Benchmark for (NH4)2ReBr6 (Fm-3m)

Volume
- calculated, r2SCAN+rVV10: 16.2 Å³/atom
- expt.: 16.50 Å³/atom (diffraction)